Calculated properties

formula & space group & case & experimental value & functional & remark & result \\
\hline
SeO2 & P41212 & - & - & WC & - & calculated energy band gap 2.58 eV \\
Fe3SSe2 & P-3m1 & - & - & DFT (PBE) & - & ΔE$_{f}$ -0.11 eV/atom \\
ordered Zr$_{0.75}$Ti$_{0.25}$O$_{2}$ & I$\bar{4}$2m & +1% isotropic strain within the (110) plane & - & DFT (PBEsol) & - & lattice parameter along the a axis 5.016 Å; length of lattice vector c 10.49 Å; mass per unit volume 5.661 g/cm^3; nearest-neighbor distance averaged over all atoms 1.976 Å; distance from oxygen to the closest atom in its first coordination shell 1.844 Å; maximum first-shell O–neighbour separation r$_{max}$ 2.228 Å \\
lithium tellurite (Li$_{2}$TeO$_{3}$) & C2/c & - & - & PBE+D3(BJ) & - & lattice parameter along the a axis 4.999 Å; cell parameter along the b axis 9.544 Å; length of lattice vector c 13.08 Å; mass per unit volume 4.053 g/cm^3; nearest-neighbor distance averaged over all atoms 1.900 Å; lattice parameter β (conventional cell) 95.51 deg \\
zinc-blende GaSb & F-43m & on the lattice of AlSb & GaSb (F-43m): highest zone-centre phonon 226 cm⁻¹ (by Raman scattering, on a bulk sample) & DFT (PBE) & without LO-TO splitting & highest-frequency Γ mode without LO–TO splitting 210 cm-1 \\
NbN & I41md & - & NbN (hexagonal epsilon-NbN, P63/mmc): bulk modulus 373.3 GPa (ceramic, 300 K, ultrasonic interferometry) & MACE-MPA-0 (machine-learned potential) & - & compression modulus 355 GPa \\
titanium mononitride (TiN) & - & +1.5% isotropic strain within the (001) plane & unstrained TiN (Fm-3m): volume 9.49 Å³/atom (diffraction) & MEAM (force field) & - & mean atomic volume 9.8 A^3/atom \\
Hg2SeTe & R-3m & - & - & DFT (PBE) & - & DOS within ~0.2 eV of E$_{F}$ 0.589 states/eV per atom; average Fermi velocity 5.943 10⁵ m/s \\
Ag1 Au1 & R$\bar{3}$m & - & - & DFT (LDA) & - & compression modulus 161 GPa \\
Bi1 Sb1 Se1 Te2 & Cm & - & - & PET-MAD-S 1.6+D3(BJ) (machine-learned potential) & - & ΔE$_{f}$ -0.26 eV/atom \\
ordered Ge$_{0.125}$Si$_{0.875}$ & Cmm2 & - & - & DFT (PBE) & - & calculated smallest direct gap 0.406 eV \\
Cs1 Mo1 O8 W1 Y1 & P3m1 & cell parameters taken from CsScMoWO$_{8}$ & - & RPBE & - & calculated smallest direct gap 4.198 eV \\